First-principles data

## L12 Pt3Zn [Pm-3m]
r2SCAN results
ρ: 18.28 g/cm^3
⟨d_NN⟩: 2.754 Å
lattice parameter a: 3.895 Å
average Zn-site bond length (12 nearest neighbors): 2.754 Å
experiment: a = 3.893 Å (AuCu3 I type (L1_2))

## Cs₂AgInCl₆ double perovskite
r2SCAN results
ρ: 4.013 g/cm^3
⟨d_NN⟩: 2.792 Å
lattice parameter a: 10.51 Å
average In-site bond length (6 nearest neighbors): 2.539 Å
experiment: a = 10.481 Å (cubic double perovskite (elpasolite), powder XRD)

## TaVC₂ [No. 187]
r2SCAN results
ρ: 8.921 g/cm^3
⟨d_NN⟩: 2.074 Å
lattice parameter a: 3.593 Å
c-axis length: 4.261 Å
average V-site bond length (4 nearest neighbors): 2.088 Å

## Sc₂C [No. 166]
PBEsol results
ρ: 3.270 g/cm^3
⟨d_NN⟩: 2.263 Å
lattice parameter a: 3.299 Å
c-axis length: 16.48 Å
average Sc-site bond length (3 nearest neighbors): 2.263 Å
experiment: a = 3.337, c = 16.346 Å (295 K, powder X-ray diffraction)

## VNbN₂ [No. 187]
PBEsol results
ρ: 7.570 g/cm^3
⟨d_NN⟩: 2.097 Å
lattice parameter a: 2.864 Å
c-axis length: 5.307 Å
average V-site bond length (6 nearest neighbors): 2.072 Å

## CaRh₂P₂ [No. 139]
PBEsol results
ρ: 6.690 g/cm^3
⟨d_NN⟩: 2.449 Å
lattice parameter a: 3.979 Å
c-axis length: 9.650 Å
average Rh-site bond length (4 nearest neighbors): 2.374 Å
experiment: a = 4.018, c = 9.655 Å (ThCr2Si2-type collapsed tetragonal, single crystal, X-ray diffraction)

## LaAlO₃ [No. 187]
PBEsol results
ρ: 4.347 g/cm^3
⟨d_NN⟩: 2.086 Å
lattice parameter a: 5.767 Å
c-axis length: 2.836 Å
average Al-site bond length (6 nearest neighbors): 2.014 Å
experiment: LaAlO3 (perovskite, R-3c): density 6.532 g/cm³ (from unit-cell volume)

## Hg₂ZnS₃ [No. 156]
r2SCAN results
ρ: 6.539 g/cm^3
⟨d_NN⟩: 2.440 Å
lattice parameter a: 4.046 Å
c-axis length: 10.08 Å
average S-site bond length (4 nearest neighbors): 2.496 Å

## pretulite (ScPO₄)
PBEsol results
ρ: 3.703 g/cm^3
⟨d_NN⟩: 1.646 Å
lattice parameter a: 6.585 Å
c-axis length: 5.787 Å
average bond length from Sc to its 8 closest atoms: 2.201 Å
experiment: density 3.7 g/cm³ (tetragonal), a = 6.578, c = 5.796 Å (tetragonal)

## Mg2SiO4 [Fd-3m], +0.8% biaxial strain in the (001) plane
PBEsol results
ρ: 3.510 g/cm^3
⟨d_NN⟩: 1.785 Å
minimum first-shell distance around O: 1.677 Å
maximum distance from O to its first-shell neighbors: 1.677 Å
lattice strain Δd/d_0 of the (001) planes: -0.547 %
experiment: unstrained Mg2SiO4 (γ, ringwoodite, spinel, Fd-3m): density 3.559 g/cm³ (298 K)

## ScCdGe [No. 186]
r2SCAN results
ρ: 6.472 g/cm^3
⟨d_NN⟩: 2.796 Å
lattice parameter a: 4.583 Å
c-axis length: 6.489 Å
average Cd-site bond length (7 nearest neighbors): 2.906 Å

## B2 YZn
PBEsol results
ρ: 5.866 g/cm^3
⟨d_NN⟩: 3.050 Å
lattice parameter a: 3.522 Å
average Y-site bond length (8 nearest neighbors): 3.050 Å
experiment: a = 3.56 Å (diffraction)

## chalcopyrite LiInTe₂
PBEsol results
ρ: 4.826 g/cm^3
⟨d_NN⟩: 2.746 Å
lattice parameter a: 6.419 Å
c-axis length: 12.59 Å
average bond length from In to its 4 closest atoms: 2.796 Å
experiment: density 4.87 g/cm³ (tetragonal), a = 6.418, c = 12.498 Å (chalcopyrite)

## VAl₂ [No. 191]
PBEsol results
ρ: 4.032 g/cm^3
⟨d_NN⟩: 2.553 Å
lattice parameter a: 4.340 Å
c-axis length: 2.649 Å
average Al-site bond length (3 nearest neighbors): 2.505 Å

## Ti2TaC2N [P-3m1]
PBEsol results
ρ: 8.630 g/cm^3
⟨d_NN⟩: 2.150 Å
lattice parameter a: 3.060 Å
c-axis length: 7.467 Å
average Ti-site bond length (6 nearest neighbors): 2.144 Å

## β-MoB [No. 63]
PBEsol results
ρ: 8.721 g/cm^3
⟨d_NN⟩: 2.073 Å
lattice parameter a: 3.131 Å
b: 8.461 Å
c-axis length: 3.070 Å
average Mo-site bond length (7 nearest neighbors): 2.342 Å
experiment: density 8.5 g/cm³ (β, orthorhombic), a = 3.142, b = 8.496, c = 3.072 Å (on the paper's own axes)